First-principles data

Within PBEsol, InAg3O2 (Cmce) (under biaxial strain of -1% in the (100) plane) is found to have a lattice parameter along the a axis of 6.412 Å, a cell parameter along the b axis of 7.687 Å, a unit-cell edge length c of 9.023 Å, a ρ of 7.026 g cm⁻³, an average nearest-neighbour interatomic distance of 2.085 Å and a distance from silver to the closest atom in its first coordination shell of 2.041 Å.
Within GW (G₀W₀@PBE), CdSnS2 (R3m) (uniaxial strain ε = +1.5% along [1-100]) is found to have a calculated bandgap energy of 1.19 eV.
Within PBEsol, TiSi2C2Sn (P3m1) is found to have an average DOS within approximately ±0.2 eV of the Fermi level of 0.430 states/eV per atom and a largest atomic spin magnetic moment of 0.221 μB.
PbB2GeO6 (R-3) was studied in SevenNet-0 (machine-learned potential), where its incompressibility equals 116 GPa.
Within PBE, BC2N (P2221) (under biaxial strain of -1.6% in the (010) plane) is found to have a V/N of 5.8 Å³/atom.
Sr2YSbO6 (Fm-3m) was studied in PET-OMAD-S (machine-learned potential), where its V/N equals 14.2 Å³/atom.
Hf3Zr2TiN6 (C2/m) (uniaxial strain ε = +3.6% along [001]) was studied in PBEsol+SOC, where its average DOS within approximately ±0.4 eV of the Fermi level equals 0.324 states/eV per atom.
TeSnO4 (Cmmm) was studied in SevenNet-0 (machine-learned potential), where its Hill shear modulus equals 58.30 GPa and its polycrystalline Young's modulus (Hill) equals 155.4 GPa.
Within GFN1-xTB (tight binding), B2NP (R3m) is found to have an orientationally averaged effective hole mass (harmonic average) of 0.321 mₑ, a Hill shear modulus of 170.8 GPa, a polycrystalline Young's modulus (Hill) of 404.6 GPa, an elastic stiffness c11 of 412.3 GPa and an elastic stiffness c12 of 83.84 GPa.
Mg2TiGeO6 (R3) was studied in GW (G₀W₀@PBEsol), where its calculated Eg (direct) equals 5.495 eV.
FeS (P4/nmm) was studied in rev-vdW-DF2, where its V/N equals 15.9 Å³/atom. Experiment gives FeS (P4/nmm) a volume of 16.98 Å³/atom (diffraction).
BeVMn (Ama2) (+1.5% equibiaxial strain in (001), other strain components zero) was studied in PBEsol, where its average nearest-neighbour interatomic distance equals 2.332 Å, its distance from manganese to the closest atom in its first coordination shell equals 2.213 Å and its distance from Mn to its farthest first-shell neighbor equals 2.693 Å.
fcc Sn was studied in PBE, where its V/N equals 28.6 Å³/atom. Experimentally, Sn (I41/amd) has a volume of 27.06 Å³/atom (298 K, diffraction).
Within PBE, Ni3Si (Pm-3m) is found to have a lowest zone-center optical phonon frequency (negative if imaginary) of 208.1 cm-1.
rock salt LiCl (under biaxial strain of +2.4% in the (110) plane) was studied in PBE, where its calculated bandgap energy equals 5.95 eV. In experiments on unstrained LiCl (Fm-3m), the band gap is 9.4 eV.
SbAlNP (P3m1) was studied in PET-OMat-S (machine-learned potential), where its V/N equals 19.5 Å³/atom.